C8H6Te2 (P21/c); HSE06+D3(BJ); E_form 0.23 eV per atom
tetragonal Rh₅MgAl₄ (P4/mmm, #123); r2SCAN; mean atomic volume 13.5 Å³/atom
calcium ferrite-type CaAl₂O₄ (Pnma, #62); PBEsol; mean atomic volume 9.4 Å³/atom; vs experimental value: CaAl2O4 (P21/c): volume 12.76 Å³/atom (diffraction)
orthorhombic CeRu₂BP (Cmcm, #63); PBEsol; mean atomic volume 15.0 Å³/atom
tetragonal NbO (P4/nmm, #129); LAK; calculated band gap 0.00 eV; vs experimental value: NbO (NaCl type, Pm-3m): band gap 0 eV (a metal, no gap)
Rb3SbO4 (Imm2), on the lattice of Cs3SbO4; SCAN (remark: doubtful); directional harmonic mean hole mass ⟨1/m_h*⟩⁻¹ 4.548 m_0
monoclinic LaMnRuP₂ (C2, #5); HSE06; near-Fermi-level density of states (DOS, window half-width ≈ 0.4 eV) 0.418 states/eV per atom
Co2AgCu3 (P4/mmm); PET-OMat-S (machine-learned potential) (remark: doubtful: the cell is unstable against strain in DFT); G_VRH 48.83 GPa; aggregate Young's modulus Y (VRH) 131.6 GPa; C11 235.1 GPa; C12 84.08 GPa; C13 124.3 GPa; C33 164.8 GPa
tetragonal Sr₂TaO₄ (I4/mmm, #139), ε = +3% along [100], all other strain components zero; MS2; near-Fermi-level density of states (DOS, window half-width ≈ 0.2 eV) 0.376 states/eV per atom
tetragonal CsRbOsO₄ (I4̄, #82); WC (remark: doubtful: it includes the strain energy of another functional's geometry); E_form -1.40 eV per atom
Sc2TiN3 (P-3m1); r2SCAN; a-axis lattice constant 3.111 Å; lattice parameter c 7.667 Å; mass per unit volume 4.648 g/cc; average nearest-neighbour interatomic distance 2.186 Å
tetragonal VZnGa₂ (I4̄m2, #119), +2.4% [001] uniaxial strain; LDA; near-Fermi-level density of states (DOS, window half-width ≈ 0.2 eV) 0.443 states/eV per atom; average Fermi velocity 3.944 10⁵ m/s; strain energy per atom 5.137 meV atom⁻¹; tension-positive uniaxial stress 5.128 GPa
orthorhombic PbSnS₂ (Amm2, #38); evGW@r2SCAN; calculated band gap 0.82 eV; vs experimental value: PbSnS2 (Pnma): optical gap 1.05 eV
Hf3Rh2PdAl3 (P-62m); optB88-vdW; near-Fermi-level density of states (DOS, window half-width ≈ 0.2 eV) 0.466 states/eV per atom
trigonal HgCd₇S₆Se₂ (P3m1, #156); Stillinger-Weber (force field); G_VRH 36.28 GPa; aggregate Young's modulus Y (VRH) 90.57 GPa; C11 110.5 GPa; C12 36.66 GPa; C13 32.49 GPa; C33 115.1 GPa
Ti8Ru3Cu5 (P4mm); r2SCAN; a-axis lattice constant 4.422 Å; lattice parameter c 11.76 Å; mass per unit volume 7.251 g/cc; average nearest-neighbour interatomic distance 2.577 Å
orthorhombic SrScAgTe₃ (Cmcm, #63); r2SCAN; polycrystalline longitudinal elastic wave velocity v_l 3.285 km/s; polycrystalline shear wave velocity 1.670 km/s; elastic-constant Debye temperature T_D 180.3 K
rhombohedral ordered AlP₀.₂As₀.₈ (R3̄m, #166); MVS; near-Fermi-level density of states (DOS, window half-width ≈ 0.2 eV) 0.257 states/eV per atom
trigonal YFeI (P3̄m1, #164), at the lattice parameters of YGaI; rev-vdW-DF2; magnetic moment 0.36 μB/atom
FeIr2Zn (R-3m), spins parallel; HSE06; magnetic moment 0.99 μB/atom
trigonal BaSrHg₂P₂ (P3̄m1, #164); MACE-MPA-0 (machine-learned potential); G_VRH 12.18 GPa; aggregate Young's modulus Y (VRH) 33.12 GPa; C11 65.17 GPa; C12 32.91 GPa; C13 34.36 GPa; C33 38.32 GPa
hexagonal MoCoGe (P6₃/mmc, #194), at 6 gigapascals; PET-OMat-S (machine-learned potential); mean atomic volume 13.0 Å³/atom
InSb5Te9 (P3m1); r2SCAN+D3(BJ); incompressibility 30 GPa
orthorhombic TaAg₂ (Immm, #71); r2SCAN; incompressibility 158 GPa